1. Au4Cu3 (space group I4/mmm, no. 139), (100) surface plane, 7.3 Å thick film: DFT-PBEsol workfunction 4.83 eV
2. GaAl6P2As5 (space group R3m), neutral As vacancy (site 1 of 5), 42-atom cell, from the pure elements: MACE-MPA-0 (machine-learned potential) defect formation energy 2.87 eV
3. AuCoO2 (space group R-3m, no. 166), (11-20) surface plane, 10.0 Å thick film: HISS calculated band gap 1.07 eV
4. Fe11BrO16 (space group Pmm2, no. 25): DFT-r2SCAN electronic density of states near the Fermi level (within about 0.4 eV) 0.399 states/eV per atom, spin polarization near EF -89.17 %, highest spin moment of any atom 4.009 μB
5. NbTi5C6 (space group P-3m1), neutral O interstitial, 48-atom cell: DFT-r2SCAN electronic density of states near the Fermi level (within about 0.4 eV) 0.199 states/eV per atom
6. ZrFe3B2 (space group P6/mmm): DFT-PBEsol net magnetization 0.40 μB/atom
7. HfAuAl (space group P-62m, no. 189): AM05 electronic density of states near the Fermi level (within about 0.2 eV) 0.350 states/eV per atom
8. In2SnTe (space group I-42d), Ge substituting for Sn, 1 in 8: DFT-HSE06 calculated width of the largest electronic gap close to EF 0.210 eV, calculated electronic gap between occupied and empty levels 0.210 eV
9. Sc2Pt2Ga3Al (space group Cm, no. 8): r2SCAN+SOC electronic density of states near the Fermi level (within about 0.4 eV) 0.361 states/eV per atom
10. SrHOI (space group C2/m), Br substituting for I, 12.5% Br: DFT (LDA) calculated width of the largest electronic gap close to EF 3.445 eV, calculated electronic gap between occupied and empty levels 3.445 eV
11. CsBr3 (space group R-3m, no. 166): PET-MAD-S 1.6 (machine-learned potential) ΔHf -1.24 eV atom⁻¹ [lab value: CsBr3 (Pnma): formation enthalpy -432.6 kJ/mol, or -1.121 eV/atom (298.15 K, National Bureau of Standards evaluation of measurements)]
12. D022 Pd3In, Rh substituting for Pd (Rh_Pd) (site 2 of 2), 1-in-24 replacement: DFT-r2SCAN a-axis length 4.112 Å, c 7.545 Å, average distance from the impurity site to the 12 nearest atoms 2.820 Å, ΔV_atom/V_atom -0.192 %